HSE predicts that SrSi4O9 [P321] has a calculated band gap of 6.6 eV.
r²SCAN+rVV10 gives LiZn2InTe4 [I-42m, no. 121] a net moment of 0.0 μB per atom.
r²SCAN gives BaCa3Cu4N4 [P-42m, no. 111] a volume of 16 Å³ per atom.
In experiments on NdZnAsO (P4/nmm), the band gap is 1.9 eV (optical). HSE predicts that NdZnAsO [P63mc] (remark: 4f levels left out) has a calculated band gap of 1.8 eV.